Simulation summary

Compound	Symmetry	Method	Index of refraction	n$_{max}$ − n$_{min}$	measured
BiCd2O2(AsO4)	Cmc21	r2SCAN, of the electrons alone, at long wavelengths	2.036	0.124	-
KNa$_{2}$B$_{3}$O$_{6}$	P1	r2SCAN, of the electrons alone, at long wavelengths	1.535	0.106	-
K2Na3(CN2)2(N3)	C2/m	r2SCAN, of the electrons alone, at long wavelengths	1.646	0.155	-
RbK2ScV2O8	P-3m1	r2SCAN, of the electrons alone, at long wavelengths	1.834	0.035	-
RhPSe	P2$_{1}$3	r2SCAN, of the electrons alone, at long wavelengths	4.180	0.000	-
MgBe$_{4}$S$_{5}$	P2$_{1}$	r2SCAN, of the electrons alone	2.172	0.019	-
K$_{3}$ScV$_{2}$O$_{8}$	P$\bar{3}$m1	r2SCAN, of the electrons alone, at long wavelengths	1.833	0.029	-
CsBrO$_{3}$	R3m	r2SCAN, of the electrons alone, at long wavelengths	1.648	0.122	refractive index = 1.601 (powder, at 589 nm, along c, grain immersion in white light)
NaLiCu$_{2}$O$_{4}$	P$\bar{1}$	r2SCAN, of the electrons alone	2.372	1.266	-
La$_{2}$TaON$_{3}$	I4mm	r2SCAN, of the electrons alone, at long wavelengths	2.887	0.309	-
KC$_{4}$N$_{3}$	P$\bar{1}$	r2SCAN, of the electrons alone, at long wavelengths	1.523	0.237	-
RbHgScTe$_{3}$	Cmcm	r2SCAN, of the electrons alone, at long wavelengths	2.814	0.866	-
Bi4Si3O12	I-43d	r2SCAN, of the electrons alone, at long wavelengths	1.982	0.000	refractive index = 2.05 (at 589 nm)
NaB5C	P4mm	r2SCAN, of the electrons alone, at long wavelengths	2.344	0.101	-
ZrTi$_{2}$O$_{6}$	I$\bar{4}$2d	r2SCAN, of the electrons alone, at long wavelengths	2.423	0.184	-
NaBeBN2	Fmmm	r2SCAN, of the electrons alone, at long wavelengths	1.921	0.364	-
Zr7TiO16	P1	r2SCAN, of the electrons alone, at long wavelengths	2.277	0.089	-
Li$_{2}$ZrF$_{6}$	C2/c	r2SCAN, of the electrons alone, at long wavelengths	1.521	0.035	-
Ca(N$_{3}$)$_{2}$	C2/c	r2SCAN, of the electrons alone, at long wavelengths	1.667	0.483	-
AgCuS	Cmcm	r2SCAN, of the electrons alone, at long wavelengths	3.161	0.422	-
SbBO$_{3}$	P2$_{1}$/c	r2SCAN, of the electrons alone, at long wavelengths	1.869	0.285	-
ordered Rb$_{0.5}$Li$_{0.5}$Cl	P3$_{1}$21	r2SCAN, of the electrons alone, at long wavelengths	1.493	0.007	-
Rb$_{2}$HgTe$_{2}$	Ibam	r2SCAN, of the electrons alone, at long wavelengths	2.220	0.360	-
BaTi$_{2}$O$_{5}$	C2	r2SCAN, of the electrons alone	2.210	0.064	-